Computed values

filled skutterudite LaRu<sub>4</sub>Sb<sub>12</sub> | DFT (r2SCAN) | heat of formation: -0.4 eV per atom
A15 Nb<sub>3</sub>Au | AM05 | longitudinal acoustic velocity (v<sub>L</sub>): 5.09 km s⁻¹ | shear wave velocity: 2.50 km s⁻¹ | Debye temperature (Θ<sub>D</sub>): 316 K; vs observed: Debye temperature = 280 K (A15, calorimetric)
Ni<sub>2</sub>B (I4/mcm) | rVV10 | heat of formation: -0.2 eV per atom; vs observed: formation enthalpy = -0.22 eV/atom (tetragonal, 298 K)
UAs<sub>2</sub> (P4/nmm) | HSE06+D3 | heat of formation: -1.0 eV per atom; vs observed: formation enthalpy = -251 kJ/mol (298 K)
LaB<sub>6</sub> (Pm-3m) | LAK | unit cell dimension a: 4.170 angstrom; vs observed: a = 4.153 Å (cubic, CsCl type)
B20 CoSi (P2<sub>1</sub>3) | PBE0 | elastic stiffness constant C<sub>33</sub>: 332 GPa | elastic stiffness constant C<sub>44</sub>: 124 GPa | elastic stiffness constant C<sub>66</sub>: 124 GPa; vs observed: C44 = 115.9 GPa (single crystal, 300 K)
alpha-FeP<sub>4</sub> (P2<sub>1</sub>/c) | PBE+D3 | calculated band gap: 0.9 eV; vs observed: band gap = 0.32 eV (monoclinic, 300 K, thermal gap, twice the resistivity activation energy, resistivity vs temperature)
CsBa<sub>2</sub>SnS<sub>4</sub>Cl (P2<sub>1</sub>/c), at the r2SCAN+rVV10 geometry | DD-RSH-CAM with spin-orbit coupling | calculated band gap: 4.7 eV; vs observed: CsBa2SnS4Cl (α, monoclinic): band gap = 2.6 eV
KYbSiS4 (P21) | vdW-DF-cx | unit cell dimension a: 6.368 angstrom | lattice constant b: 6.398 angstrom | lattice constant c: 8.600 angstrom | beta: 108.39 deg; vs observed: a = 6.316, b = 6.557, c = 8.571 Å (single crystal, 298 K, single-crystal X-ray diffraction, on the paper's own axes)
bertrandite Be<sub>4</sub>Si<sub>2</sub>O<sub>7</sub>(OH)<sub>2</sub> | rVV10 | cell volume per atom: 9 Å³ per atom; vs observed: volume = 8.94 Å³/atom (diffraction)
NdFeO3 (Pnma) | revTPSS | unit cell dimension a: 5.622 angstrom | lattice constant b: 7.757 angstrom | lattice constant c: 5.434 angstrom; vs observed: a = 5.584, b = 7.764, c = 5.453 Å (powder XRD, on the paper's own axes)
ilmenite NiTiO<sub>3</sub> | revPBE+D3 (remark: D3 may have made this false) | optical dielectric constant: 8.49
BiCuOSe (P4/nmm) | DFT (PBEsol) | cell volume per atom: 17 Å³ per atom
KNbO<sub>3</sub> (Pm-3m) | hybrid DFT (HSE06) | heat of formation: -2.6 eV per atom; vs observed: KNbO3 (orthorhombic perovskite, Amm2): formation enthalpy = -1336 kJ/mol (powder, 298 K, oxide melt solution calorimetry with thermochemical cycle)
cubic Laves phase LuFe<sub>2</sub> | PBE+D3 | cell volume per atom: 15 Å³ per atom
zinc-blende InP (F-43m) | optB86b-vdW | elastic stiffness constant C<sub>33</sub>: 89.3 GPa | elastic stiffness constant C<sub>44</sub>: 41.0 GPa | elastic stiffness constant C<sub>66</sub>: 41.0 GPa; vs observed: C44 = 46 GPa